thorium(IV) nitride (Th3N4) (R-3m) | HSE06 | theoretical energy band gap 2.36 eV [expt.: band gap 1.7 eV]
CdZnTe2 (P-4m2) | HSE06 | theoretical energy band gap 1.82 eV
Pb2BaI6 (P-31m) | HSE06 | theoretical energy band gap 3.50 eV
K2TiOS2 (C2/c) | HSE06 | theoretical energy band gap 2.52 eV
Ag7Sb (P-6m2) | r²SCAN | theoretical energy band gap 0.00 eV
AcLaI2Br4 (Pm) | r2SCAN+rVV10 | theoretical energy band gap 3.17 eV
dibarium silicide (Ba2Si) (Pnma) | HSE06 | theoretical energy band gap 0.32 eV
SnThTl2Te4 (C2/m) | DD-r2SCANH with spin-orbit coupling | theoretical energy band gap 1.28 eV